DFT results

| crystal | space group | case | theory | result | measured |
|---|---|---|---|---|---|
| La3 P4 Ru4 | Immm | - | DFT (r2SCAN) | volume 18.6 Å³/atom | - |
| Ca3 Gd4 O9 | R3 | Mössbauer signal from 155Gd nuclei | DFT (r2SCAN) | mean isomer shift against a source in SmPd3 0.43 mm/s | - |
| As2 Sc6 Si1 Te3 | C2/m | - | DFT (r2SCAN) | colour CIELAB (L*) 67; colour CIELAB (a*) 2; colour CIELAB (b*) 1; colour CIELAB (C*) 2 | - |
| O6 Ra2 Sb1 Tl1 | Fm$\bar{3}$m | - | DFT (r2SCAN) | mean Bader basin volume (Tl) 14.6 Å³; mean Bader basin volume (Ra) 25.2 Å³; mean Bader basin volume (Sb) 8.9 Å³; mean Bader basin volume (O) 13.4 Å³ | - |
| Al1 Sr2 Zn1 | P2$_{1}$/m | - | DFT (r2SCAN) | states at the Fermi level per eV per atom of its element (Sr 4d) 0.58; states at the Fermi level per eV per atom of its element (Zn 3d) 0.007; states at the Fermi level per eV per atom of its element (Al 3p) 0.51 | - |
| Cl4 Co1 Li2 | P2/m | - | r²SCAN+U | net magnetic moment 0.00 μB/atom | Cl4 Co1 Li2 (Cmmm): saturation moment per atom = 0.34 μB (powder, in a saturating field, 2.5 K, SQUID magnetisation at 70 kOe) |
| VFe8 | I4/mmm | - | DFT (r2SCAN) | interband ε2 (0.5 eV) 56; interband ε2 (0.75 eV) 34; interband ε2 (1 eV) 29; interband ε2 (1.25 eV) 27; interband ε2 (1.5 eV) 26; interband ε2 (2 eV) 23 | - |
| NpCoBeP2 | I-4m2 | - | DFT (r2SCAN) | resistivity times mean free path along worst axis 17.7 ×10⁻¹⁶ Ω m²; spin polarisation of current -41 % | - |
| Gd1 K3 P2 | Ibam | - | r²SCAN+rVV10 | mean Bader basin volume (K) 26.2 Å³; mean Bader basin volume (Gd) 20.5 Å³; mean Bader basin volume (P) 53.1 Å³ | - |
| Ag1 Au5 | P4/mmm | - | DFT (r2SCAN) | resistivity times mean free path along worst axis 10.8 ×10⁻¹⁶ Ω m² | - |
| Cu2 P2 Ti1 | P$\bar{3}$m1 | - | DFT (r2SCAN) | reflectance (450 nm) 55 %; reflectance (550 nm) 52 %; reflectance (633 nm) 52 %; reflectance (650 nm) 52 % | - |
| Bi1 C2 Hf4 S1 | P$\bar{6}$m2 | - | DFT (r2SCAN) | permittivity at 633 nm (ε1) -3.7; permittivity at 633 nm (ε2) 17 | - |
| V3O4F2 | P-1 | - | r²SCAN+U | electron density of states mass 3.4 m_e; effective density of conduction states at 300 K 1.6e+20 per cm³; distance to the next conduction band of its spin 0.05 eV; distance to the conduction bottom of the other spin 1.30 eV; hole mass 3.9 m_e; hole density of states mass 3.5 m_e | - |
| BaCmAgPo$_{3}$ | Cmcm | - | r²SCAN+rVV10 | nearest neighbours (Ag–Po) 2.88 Å; nearest neighbours (Cm–Po) 3.21 Å; nearest neighbours (Ba–Po) 3.55 Å | - |
| Co2 Pd1 Zr8 | C2/m | - | DFT (r2SCAN) | quadrupole coupling size (Pd) 95.9 MHz; highest NQR line (Pd) 27.5 MHz | - |
| Fe1 Ge3 Pr1 | I4mm | - | DFT (r2SCAN) | states at the Fermi level per eV per atom of its element (Pr 5d) 0.23; states at the Fermi level per eV per atom of its element (Fe 3d) 0.57; states at the Fermi level per eV per atom of its element (Ge 4s) 0.037; states at the Fermi level per eV per atom of its element (Ge 4p) 0.17 | - |